DFT results

Calculations on Pt6ZnAl in P4/mmm with DFT-r2SCAN yield a compression modulus of 242 GPa.
Calculations on Y3MgAg4 in P4/mmm with DFT-r2SCAN yield a compression modulus of 69 GPa.
Calculations on InPb<sub>8</sub>Rb<sub>5</sub> in R-3m with DFT-r2SCAN yield a compression modulus of 15 GPa.
With DFT-r2SCAN, we obtain for MnPTi in Pnma a compression modulus of 165 GPa.
With DFT-r2SCAN, we obtain for Fe<sub>2</sub>PdRh<sub>5</sub> in I4/mmm a compression modulus of 236 GPa.
Calculations on AuCu<sub>2</sub>Pd<sub>9</sub> in P4/mmm with DFT-r2SCAN yield a compression modulus of 177 GPa.
With DFT-r2SCAN, we obtain for CuLa<sub>2</sub>Si in Amm2 a compression modulus of 52 GPa.
Calculations on AgBi<sub>2</sub>Sr in I4/mmm with r²SCAN+rVV10 yield a compression modulus of 41 GPa.
With DFT-r2SCAN, we obtain for Cd<sub>2</sub>O<sub>5</sub>U in C2/c a compression modulus of 113 GPa.
With DFT-r2SCAN, we obtain for Co2Sn3Te3 in R-3 a compression modulus of 80 GPa.
With DFT-r2SCAN, we obtain for FePt<sub>4</sub>Si<sub>3</sub>Y<sub>2</sub> in P-4m2 a compression modulus of 165 GPa.
With DFT-r2SCAN, we obtain for Ag<sub>4</sub>Pr<sub>3</sub>Sn<sub>4</sub> in Immm a compression modulus of 76 GPa.
With DFT-r2SCAN, we obtain for Y2AuS in Cmcm a compression modulus of 93 GPa.
With DFT-r2SCAN, we obtain for B<sub>20</sub>Ni<sub>21</sub>Zn<sub>2</sub> in I4/mmm a compression modulus of 255 GPa.
With r²SCAN+rVV10, we obtain for Se<sub>2</sub>SnSr in Pmc2<sub>1</sub> a compression modulus of 39 GPa.
With r²SCAN+U, we obtain for Sr2NiRuO6 in Fm-3m a compression modulus of 154 GPa.
Calculations on Pd<sub>5</sub>SrTe<sub>2</sub> in Immm with DFT-r2SCAN yield a compression modulus of 97 GPa.
With r²SCAN+rVV10, we obtain for Ba<sub>2</sub>Cu<sub>2</sub>STe<sub>2</sub> in C2/m a compression modulus of 46 GPa.
Calculations on Al<sub>16</sub>Os<sub>7</sub>Ti<sub>6</sub> in Fm-3m with DFT-r2SCAN yield a compression modulus of 165 GPa.
With DFT-r2SCAN, we obtain for C40 TiSi2 in P6222 a compression modulus of 151 GPa. Experimentally, TiSi2 (Fddd) has a bulk modulus of 148.9 GPa (single crystal, Hill average of Nakamura's measured elastic constants).
With DFT-r2SCAN, we obtain for ordered ZrSb<sub>0.5</sub>As<sub>0.5</sub> in P6<sub>3</sub>/mmc a compression modulus of 113 GPa.
Calculations on La<sub>3</sub>Sn<sub>2</sub>Y in Ibam with DFT-r2SCAN yield a compression modulus of 48 GPa.
With r²SCAN+rVV10, we obtain for ordered La<sub>2</sub>GeSe<sub>0.5</sub>S<sub>0.5</sub> in P2/m a compression modulus of 65 GPa.
Calculations on GaNi<sub>2</sub>Y<sub>2</sub> in Cmmm with DFT-r2SCAN yield a compression modulus of 90 GPa.
With DFT-r2SCAN, we obtain for AuLa<sub>4</sub> in I4/mmm a compression modulus of 37 GPa.
Calculations on C<sub>9</sub>H<sub>13</sub>NO<sub>2</sub>S in P2<sub>1</sub> with r²SCAN+rVV10 yield a compression modulus of 13 GPa.
Calculations on perovskite H<sub>3</sub>MgNa with DFT-r2SCAN yield a compression modulus of 41 GPa.
Calculations on B2 CaCd with DFT-r2SCAN yield a compression modulus of 35 GPa.
With DFT-r2SCAN, we obtain for NaSi<sub>2</sub>O<sub>4</sub>(OH)·H<sub>2</sub>O in Fdd2 a compression modulus of 48 GPa.
Calculations on GeLiPr in P-62m with DFT-r2SCAN yield a compression modulus of 57 GPa.
Calculations on ScZrTi2Sb2 in I4mm with DFT-r2SCAN yield a compression modulus of 106 GPa.
Calculations on O<sub>14</sub>Ru<sub>3</sub>Sr<sub>6</sub> in P3 with DFT-r2SCAN yield a compression modulus of 55 GPa.